HSE06 hybrid DFT gives L21 VNi2Al a V/N of 11.8 Å³ per atom. N12 predicts that MnPdCuGe2 (space group I-4m2) has a magnetic moment of 0.66 μ_B/atom. r2SCAN meta-GGA gives ZnO (space group F-43m) (+3% uniaxial strain along [001]) a κl,avg (300 K) of 53.80 W/m-K, a lattice thermal conductivity κ⊥ (normal to c) at room temperature of 52.59 W/m-K, a c-axis lattice thermal conductivity at room temperature of 56.21 W/m-K and an average κL at room temperature (isotopically pure) of 60.30 W/m-K. In experiments on unstrained ZnO (P63mc), the thermal conductivity is 54 W/(m K) (300 K, handbook value) and the thermal conductivity is 54 W/(m K) (single crystal, along c, 300 K). In experiments on unstrained ZnO (wurtzite, P63mc), the thermal conductivity is 60 W/(m K) (in the basal plane). PET-OMat-S (machine-learned potential) predicts that AuMgCuZn (space group F-43m) has a Voigt–Reuss–Hill shear modulus of 20.79 GPa, a Young's modulus (Voigt–Reuss–Hill average) of 58.21 GPa, a single-crystal elastic constant C11 of 97.55 GPa, a single-crystal elastic constant C12 of 97.17 GPa, a single-crystal elastic constant C44 of 68.37 GPa and a Voigt-Reuss-Hill Poisson ratio ν_VRH of 0.400.